Calculated properties

formula; space group; functional; remark; result; expt.
Cs₄PtI₂; No. 227; DFT (PBE); -; atomic volume 65 Å³ per atom; -
SrY₂Al₂O₇; No. 139; r2SCAN meta-GGA; -; "mass density 5.39 g/cc; decomposition energy (negative if stable) 1 meV atom⁻¹; E_coh 6.64 eV/atom"; -
Na2MgFeH6; P-3m1; HSE06 hybrid DFT; -; theoretical band gap 3.4 eV; -
KReN₂; No. 166; HSE06 hybrid DFT; -; theoretical band gap 0.5 eV; -
AgMoO₂F₄; No. 12; r2SCAN+U; -; atomic volume 15 Å³ per atom; -
RbCu₂O₃; No. 141; r2SCAN meta-GGA; -; magnetization M 0.0 μ_B/atom; -
TiGeSb; No. 129; DFT (PBE); -; magnetization M 0.0 μ_B/atom; -
quadruple perovskite LuCu₃Fe₄O₁₂; -; r2SCAN+U; -; atomic volume 10 Å³ per atom; volume 9.74 Å³/atom (300 K, diffraction)
GdMg₄Tl₃; No. 123; r2SCAN meta-GGA; -; "mass density 7.29 g/cc; E_coh 2.24 eV/atom; total density of states (TDOS) at EF 0.31 per eV per atom"; -
Sr₂BN₂I; No. 187; G0W0 with the Bethe-Salpeter equation (from r2SCAN); -; "lowest direct excitonic transition energy from G₀W₀ and the Bethe–Salpeter equation 3.96 eV; theoretical binding energy of the exciton associated with the optical gap 0.79 eV"; -
NaCoIO₆; No. 149; r2SCAN+U; the magnetic order is undecided; magnetization M 0.1 μ_B/atom; -
Ge2Sb2Te4Se; P-3m1; r2SCAN+D4; -; mass density 5.93 g/cc; -
K₆Po₂Te; No. 71; r2SCAN+rVV10; -; formation energy -1.1 eV/atom; -
NpMoB4; Pbam; r2SCAN meta-GGA; the magnetic order is undecided; magnetization M 0.0 μ_B/atom; -
CrOF; No. 59; HSE06 hybrid DFT; -; theoretical minimum vertical gap between the valence and conduction bands 4.09 eV; -
MnBO3; R-3; HSE06 hybrid DFT; -; magnetization M 0.2 μ_B/atom; -
LuHfB₈; No. 65; r2SCAN meta-GGA; -; "mass density 7.72 g/cc; decomposition energy (negative if stable) 173 meV atom⁻¹; E_coh 6.48 eV/atom; total density of states (TDOS) at EF 0.15 per eV per atom"; -
(NH₄)₂B₄O₇·H₂O; No. 9; HSE06 hybrid DFT; -; theoretical minimum vertical gap between the valence and conduction bands 5.60 eV; -
CuPt₃O₆; No. 65; HSE06+D3; -; theoretical band gap 0.2 eV; -
C₂H₇As; No. 2; r2SCAN+D4; -; mass density 1.73 g/cc; -
CmBO3; Cmc21; HSE06 hybrid DFT; -; theoretical minimum vertical gap between the valence and conduction bands 4.63 eV; -
KCuSe; No. 87; DD-r2SCANH with spin-orbit coupling; -; theoretical band gap 1.0 eV; -
NaPrMn₂O₆; No. 139; r2SCAN meta-GGA; -; atomic volume 10 Å³ per atom; -
NaLiBa2H6; P-6m2; r2SCAN meta-GGA; -; atomic volume 14 Å³ per atom; -